Simulation summary

MgCdF₄ in Cmmm, (010) in-plane biaxial strain of +3%, no out-of-plane cell relaxation
functional: GGA-PBEsol
remark: without LO-TO splitting
highest-frequency Γ mode without LO–TO splitting: 452 1/cm

TiPt₂IrSi₄ in Pm
functional: GGA-PBE
crystallographic density Dx: 10.08 g/cm^3
average distance from each atom to its closest neighbor: 2.458 Å
lattice parameter a: 5.512 Å
lattice parameter b: 3.549 Å
unit-cell edge length c: 6.251 Å
angle between the a and c axes of the conventional cell: 90.11 °

Ta₂Nb₅VN₈ in P3m1
functional: PET-MAD-S 1.6 (machine-learned potential)
second-order elastic constant C44: 28.50 GPa
νH: 0.417
speed of sound (longitudinal, polycrystalline): 5.877 km s⁻¹
polycrystalline shear wave velocity: 2.219 km s⁻¹
θD from elastic constants: 321.1 K

Na₂CoAlO₄ in C2/m, -2.4% uniaxial deformation along [001], cell otherwise fixed
functional: GGA-PBE
calculated energy band gap: 1.3 eV

PtIrAl in P3m1
functional: PET-OMat-S (machine-learned potential)
frequency of the lowest Γ-point optical mode (negative values denote imaginary frequencies): 65.21 1/cm

YScGa₆N₈ in C2/m
functional: r²SCAN
lattice parameter a: 9.478 Å
lattice parameter b: 4.493 Å
unit-cell edge length c: 8.942 Å
crystallographic density Dx: 6.561 g/cm^3
average distance from each atom to its closest neighbor: 2.050 Å
angle between the a and c axes of the conventional cell: 118.0 °

HfN in Fm-3m, on the lattice of TiN
functional: r²SCAN
compression modulus: 606 GPa
lab value: unstrained HfN (rock salt, Fm-3m): bulk modulus 306 GPa (from single-crystal elastic constants)

MnZnS2 in Cm, +1.5% biaxial strain in the (010) plane
functional: mBJ
maximum spin magnetic moment on a single atom: 4.269 Bohr magnetons

NaAgTe in P4/nmm
functional: DFT-LDA
calculated energy band gap: 0.4 eV

LiLaPbP2 in Pmmm, +1.5% uniaxial strain along [100]
functional: PBEsol+D3(BJ)
D(E) averaged from about 0.2 eV below to about 0.2 eV above EF: 0.302 states/eV per atom

sodium metagermanate in Cmc2₁, +2.25% (001) biaxial strain
functional: SevenNet-l3i5 (machine-learned potential)
average volume per atom: 15 A^3/atom
lab value: unstrained Na2GeO3 (Cmc21): volume 13.83 Å³/atom (diffraction)

Te8Se in C2
functional: GGA-PBEsol
average of the 2 shortest interatomic distances from the Se site: 2.689 Å